Calculated properties

ordered SnS0.4Se1.6 (C2/m, #12), 2D form, thickness 1 layer
functional: BEEF-vdW
calculated band gap: 0.98 eV
experimental value: bulk SnS0.4Se1.6 (alloy, P-3m1): optical gap 1.41 eV (300 K, piezoreflectance)

Al2 Ca1 Rh2 (P4/nmm, #129), (1 0 0) surface plane, 8.5-Å-thick slab
functional: DFT-LDA
calculated band gap: 0.00 eV

Al5PSb4 (I-4), (100) surface, 4.7 Å film
functional: GGA-PBEsol
calculated band gap: 0.00 eV

Mg5 Ni1 Pd4 (P4/mmm, #123), (1 1 0) surface plane, 8.5-Å-thick slab
functional: BEEF-vdW
calculated band gap: 0.00 eV